{"formula": "CoPtAl2", "sg": "P4/mmm, no. 123", "xc": "DFT-PBE", "unit-cell parameter a [angstrom]": 2.993, "cell parameter along the c axis [angstrom]": 5.909, "ρ [g/cc]": 9.659, "nearest-neighbor distance averaged over all atoms [angstrom]": 2.546}
{"formula": "HfTa2C3", "sg": "P2/m", "xc": "DFT-r2SCAN", "formation energy [eV atom⁻¹]": -0.90}
{"formula": "ordered Ba0.5Sr0.5TiO3", "sg": "Imm2, no. 44", "case": "+1.2% biaxial strain parallel to (010)", "xc": "DFT-PBE", "atomic volume [A^3/atom]": 13.1}
{"formula": "K3TaNb2O9", "sg": "Amm2, no. 38", "case": "ε_biax = +4.5% in the (100) plane, all other strains zero", "xc": "DFT-PBEsol", "computed minimum vertical band gap [eV]": 2.921}
{"formula": "ordered SnS0.5Se0.5", "sg": "P4/mmm, no. 123", "xc": "DFT-PBEsol", "lowest optical phonon frequency at Γ (imaginary shown as negative) [cm⁻¹]": -43.08}
{"formula": "Ge2NBr", "sg": "Pmn21", "case": "on the lattice of Ge2NCl", "xc": "DFT-PBE", "hole conductivity effective mass (directional harmonic mean) [m_0]": 0.688}
{"formula": "ordered Cd0.6Hg0.4S0.4Te0.6", "sg": "Cm, no. 8", "xc": "PBE+D3(BJ)", "atomic volume [A^3/atom]": 31.1}
{"formula": "ZnP4", "sg": "P4_12_12, no. 92", "case": "ε_[100] = +2.4%, uniaxial", "xc": "revPBE+D3(BJ)", "computed minimum vertical band gap [eV]": 0.881}
{"formula": "Ca3Ce3Sn2", "sg": "Pmmm, no. 47", "xc": "PET-OMat-S (machine-learned potential)", "G_Hill [GPa]": 23.41, "polycrystalline Young's modulus (Hill) [GPa]": 56.39}
{"formula": "ordered Hf0.5Ti0.5SSe", "case": "2D form, ε_xx = +1.5%, other strain components zero, x ∥ shortest lattice vector", "xc": "DFT-PBEsol", "work function Φ [eV]": 5.44}
{"formula": "ordered Ba0.5Sr0.5O", "sg": "R-3m, no. 166", "xc": "HSE06@PBE", "computed VBM–CBM gap [eV]": 4.00}
{"formula": "ordered Sn1.5GeSi0.5N4", "sg": "C2/m, no. 12", "xc": "PET-OMat-S (machine-learned potential)", "G_Hill [GPa]": 117.2, "polycrystalline Young's modulus (Hill) [GPa]": 291.7}
{"formula": "ordered Hf0.75Zr0.25O2", "sg": "P-4m2, no. 115", "case": "pressurized to 6 GPa", "xc": "PET-OMat-S (machine-learned potential)", "atomic volume [A^3/atom]": 11.0}
{"formula": "KAlZr2O6", "sg": "Amm2, no. 38", "xc": "DFT-PBEsol", "remark": "doubtful", "hole conductivity effective mass (directional harmonic mean) [m_0]": 2.406}
{"formula": "LiNbO2", "sg": "P6_3/mmc, no. 194", "xc": "DFT-PBE", "computed VBM–CBM gap [eV]": 1.66}
{"formula": "ordered GeZr0.5Ti0.5O3", "sg": "Pmm2, no. 25", "xc": "DFT-PBEsol", "m_e* [m_0]": 0.44}
{"formula": "HfSn3O8", "sg": "P-4m2", "xc": "HSE06@PBE", "computed minimum vertical band gap [eV]": 2.987}
{"formula": "TiNbN2", "sg": "P4/mmm, no. 123", "xc": "DFT-PBE", "ρ [g/cc]": 6.864, "nearest-neighbor distance averaged over all atoms [angstrom]": 2.168, "unit-cell parameter a [angstrom]": 3.066, "cell parameter along the c axis [angstrom]": 4.343, "minimum pair distance r_min around Nb sites [angstrom]": 2.168}
{"formula": "LiYHf2O6", "sg": "P4/mmm", "xc": "DFT-r2SCAN", "remark": "doubtful: it includes the strain energy of another functional's geometry", "formation energy [eV atom⁻¹]": -3.43}
{"formula": "Y2AuO4", "sg": "I4/mmm, no. 139", "xc": "SevenNet-l3i5 (machine-learned potential)", "atomic volume [A^3/atom]": 14.0}
{"formula": "YSc2AlN4", "sg": "R-3m, no. 166", "xc": "DFT (LDA)", "remark": "doubtful: it includes the strain energy of another functional's geometry", "formation energy [eV atom⁻¹]": -2.02}
{"formula": "ZrVSiGe", "sg": "Pmm2, no. 25", "case": "-1.2% biaxial strain parallel to (001)", "xc": "DFT-PBE", "DOS within ~0.2 eV of E_F [states/eV per atom]": 0.907, "strain energy [meV per atom]": 3.558, "average in-plane normal stress (+ tensile, − compressive) [GPa]": -2.902}
{"formula": "CdSnSSe", "sg": "Amm2, no. 38", "case": "pressurized to 6 GPa", "xc": "DFT-PBEsol", "atomic volume [A^3/atom]": 20.8}
{"formula": "TaMoSn2S8", "sg": "Pmm2, no. 25", "case": "-0.5% biaxial strain parallel to (010)", "xc": "rev-vdW-DF2", "atomic volume [A^3/atom]": 21.6}
{"formula": "GeSiC2", "sg": "P3m1", "case": "+1.2% biaxial strain in the (11-20) plane", "xc": "DFT-PBEsol", "remark": "without LO-TO splitting", "highest phonon wavenumber at q = 0 (without LO–TO splitting) [cm⁻¹]": 771}
{"formula": "Pt3IrGe2Si2", "sg": "Pm, no. 6", "case": "+3% biaxial strain parallel to (010)", "xc": "DFT (LDA)", "DOS within ~0.2 eV of E_F [states/eV per atom]": 0.258}
{"formula": "MgTe", "sg": "F-43m", "xc": "SCAN", "remark": "without LO-TO splitting", "highest phonon wavenumber at q = 0 (without LO–TO splitting) [cm⁻¹]": 241, "experiment": "MgTe (phase not stated): zone-centre TO phonon = 235 cm⁻¹ (300 K, Raman spectroscopy)"}
{"formula": "Hg4Ga4SSe7", "sg": "P3m1", "case": "at 2 GPa", "xc": "AM05", "DOS within ~0.4 eV of E_F [states/eV per atom]": 0.471}
{"formula": "ScAlO3", "sg": "C2/m, no. 12", "xc": "MACE-MPA-0 (machine-learned potential)", "atomic volume [A^3/atom]": 11.6, "experiment": "ScAlO3 (Pnma): volume = 9.30 Å³/atom (293 K, diffraction)"}
{"formula": "LaIn6", "sg": "P4/nbm, no. 125", "case": "ε_[100] = +1.5%, uniaxial", "xc": "DFT-PBEsol", "remark": "doubtful", "strain energy [meV per atom]": 1.654}
{"formula": "Ni5Ga3", "sg": "Cmmm", "xc": "DFT-PBEsol", "atomic volume [A^3/atom]": 11.4, "experiment": "volume = 11.92 Å³/atom (diffraction)"}
{"formula": "tetragonal perovskite SrTaNO2", "case": "+1.5% biaxial strain parallel to (100)", "xc": "HSE06+D3(BJ)", "computed VBM–CBM gap [eV]": 2.08, "experiment": "unstrained SrTaNO2 (I4/mcm): optical gap = 2.1 eV (powder, diffuse reflectance onset)"}